DFT results

- Hf<sub>2</sub>IrPtCu<sub>2</sub>Al<sub>2</sub> in P-4m2: DFT (PBEsol) DOS near E<sub>F</sub> (about ±0.4 eV) 0.449 states/eV per atom
- CuFeO2 in C2/m, +1.2% biaxial strain in the (001) plane: DFT (PBEsol) DOS near E<sub>F</sub> (about ±0.4 eV) 0.641 states/eV per atom, largest atomic spin magnetic moment 3.558 μ_B, elastic strain energy 0.880 meV atom⁻¹, mean in-plane stress σ<sub>∥</sub> (positive = tensile) 1.674 GPa; vs measured: unstrained CuFeO2 (C2/m): ordered moment = 4.17 μB (for Fe, 4 K, neutron powder diffraction)
- VOF (vanadium(III) oxyfluoride) in P4<sub>1</sub>2<sub>1</sub>2: DFT-LDA DOS near E<sub>F</sub> (about ±0.4 eV) 0.675 states/eV per atom, spin polarization ratio near the Fermi energy 99.99 %, largest atomic spin magnetic moment 2.136 μ_B
- Ta<sub>2</sub>RhAuCo<sub>2</sub>Cd<sub>2</sub> in P-4m2: BEEF-vdW DOS near E<sub>F</sub> (about ±0.4 eV) 0.597 states/eV per atom, spin polarization ratio near the Fermi energy 1.16 %, largest atomic spin magnetic moment 1.126 μ_B
- scandium indium sulfide (ScIn<sub>2</sub>S<sub>4</sub>) in Imma, +3% shear strain between [100] and [001]: r2SCAN meta-GGA DOS near E<sub>F</sub> (about ±0.4 eV) 0.401 states/eV per atom, elastic strain energy 1.838 meV atom⁻¹, shear stress σ<sub>s</sub> 0.837 GPa
- Mg-Ni-Ga compound MgNi<sub>2</sub>Ga in P4/mmm: DFT-LDA DOS near E<sub>F</sub> (about ±0.4 eV) 0.531 states/eV per atom
- platinum nickel germanide (PtNiGe<sub>2</sub>) in Pm: LAK DOS near E<sub>F</sub> (about ±0.4 eV) 0.293 states/eV per atom
- Zr-Fe-Al compound Zr<sub>2</sub>FeAl<sub>3</sub> in R-3m, spins parallel: SOGGA DOS near E<sub>F</sub> (about ±0.4 eV) 0.948 states/eV per atom, spin polarization ratio near the Fermi energy -8.48 %, largest atomic spin magnetic moment 1.777 μ_B
- ordered HfZrMo<sub>0.75</sub>W<sub>0.25</sub>Ir in P-43m, +3% biaxial strain in the (001) plane, other dimensions held: r2SCAN-L DOS near E<sub>F</sub> (about ±0.4 eV) 0.896 states/eV per atom
- Zr4AlIn in Pmma: DFT (PBEsol) DOS near E<sub>F</sub> (about ±0.4 eV) 0.982 states/eV per atom, ΔE vs. P-6m2 order -1.528 meV atom⁻¹
- manganese palladium bismuth antimonide (Mn<sub>2</sub>Pd<sub>12</sub>BiSb) in I4/mmm, no spin: revTPSS DOS near E<sub>F</sub> (about ±0.4 eV) 1.423 states/eV per atom
- zirconium ruthenium silicide (ZrRu<sub>6</sub>Si<sub>5</sub>) in Cmmm: AM05 DOS near E<sub>F</sub> (about ±0.4 eV) 0.293 states/eV per atom
- Pt-Pd-Cu compound PtPd<sub>2</sub>Cu<sub>9</sub> in P4/mmm, -3% uniaxial strain along [100], other dimensions held: r2SCAN meta-GGA DOS near E<sub>F</sub> (about ±0.4 eV) 0.381 states/eV per atom, uniaxial stress σ (positive in tension) -6.826 GPa
- Ge<sub>3</sub>Si<sub>2</sub>C in P3m1, +2% biaxial strain in the (10-10) plane, other dimensions held: r2SCAN meta-GGA DOS near E<sub>F</sub> (about ±0.4 eV) 0.113 states/eV per atom, elastic strain energy 10.50 meV atom⁻¹, mean in-plane stress σ<sub>∥</sub> (positive = tensile) 4.516 GPa
- NbMoC2 in P-6: r2SCAN meta-GGA (remark: doubtful: the average over energy may be far from the value at the Fermi level itself, and can even change the other way) DOS near E<sub>F</sub> (about ±0.4 eV) 0.549 states/eV per atom
- Tl-2212 (Ba<sub>2</sub>CaCu<sub>2</sub>Tl<sub>2</sub>O<sub>8</sub>): r2SCAN+rVV10 DOS near E<sub>F</sub> (about ±0.4 eV) 0.139 states/eV per atom
- indium gallium telluride (InGa<sub>2</sub>Te<sub>4</sub>) in Pm: r2SCAN+D3(BJ) DOS near E<sub>F</sub> (about ±0.4 eV) 0.173 states/eV per atom
- Ni-Au compound NiAu<sub>7</sub> in I4/mmm: r2SCAN meta-GGA DOS near E<sub>F</sub> (about ±0.4 eV) 0.435 states/eV per atom
- ordered MoReS<sub>2.5</sub>Te<sub>0.5</sub>Se in Pm, +0.5% uniaxial strain along [100]: r2SCAN meta-GGA DOS near E<sub>F</sub> (about ±0.4 eV) 0.416 states/eV per atom
- Ta5S8 in C2/m, at 6 GPa: v2-sregTM DOS near E<sub>F</sub> (about ±0.4 eV) 0.323 states/eV per atom
- gadolinium nickel aluminum germanide (Gd<sub>2</sub>Ni<sub>8</sub>AlGe) in Immm: r2SCAN meta-GGA DOS near E<sub>F</sub> (about ±0.4 eV) 0.616 states/eV per atom, spin polarization ratio near the Fermi energy 7.29 %, largest atomic spin magnetic moment 7.084 μ_B
- Sb<sub>3</sub>Ga<sub>3</sub>N<sub>5</sub>As in P3m1: r2SCAN+D4 DOS near E<sub>F</sub> (about ±0.4 eV) 0.214 states/eV per atom
- PtTeSe in P-3m1: r2SCAN meta-GGA DOS near E<sub>F</sub> (about ±0.4 eV) 0.325 states/eV per atom
- Hf-Ta-W-Cr compound Hf<sub>2</sub>TaWCr<sub>8</sub> in P-4m2: AM05 DOS near E<sub>F</sub> (about ±0.4 eV) 0.911 states/eV per atom
- NbMo<sub>3</sub>Se<sub>6</sub>Te<sub>2</sub> in P3m1, +1.6% biaxial strain in the (0001) plane, other dimensions held: HSE06+D3(BJ) (remark: doubtful: the average over energy may be far from the value at the Fermi level itself, and can even change the other way) DOS near E<sub>F</sub> (about ±0.4 eV) 0.192 states/eV per atom
- strontium cobalt palladium oxide (SrCoPdO<sub>6</sub>) in P-31m: r2SCAN meta-GGA (remark: doubtful: a missing or small moment may come from starting with too little spin, or none) DOS near E<sub>F</sub> (about ±0.4 eV) 0.620 states/eV per atom, spin polarization ratio near the Fermi energy -29.74 %
- Pt<sub>6</sub>GeSi<sub>2</sub> in Fmmm: AM05 DOS near E<sub>F</sub> (about ±0.4 eV) 0.283 states/eV per atom
- TaW2ReS8 in Cm, ε_[001] = +2%, uniaxial: r2SCAN-L DOS near E<sub>F</sub> (about ±0.4 eV) 0.360 states/eV per atom
- ordered Pb<sub>2</sub>HgSe<sub>1.5</sub>Te<sub>1.5</sub> in Cm, at 1.5 GPa: DFT (PBEsol) DOS near E<sub>F</sub> (about ±0.4 eV) 0.258 states/eV per atom
- W4ReMo3Sn4 in Amm2, +1.5% biaxial strain in the (100) plane: DFT-LDA DOS near E<sub>F</sub> (about ±0.4 eV) 0.448 states/eV per atom
- 4H-niobium diselenide in P-6m2: r2SCAN+D3(BJ) DOS near E<sub>F</sub> (about ±0.4 eV) 0.709 states/eV per atom
- Ni9InSn2 in P-6m2: AM05 DOS near E<sub>F</sub> (about ±0.4 eV) 1.403 states/eV per atom, spin polarization ratio near the Fermi energy -43.27 %, largest atomic spin magnetic moment 0.638 μ_B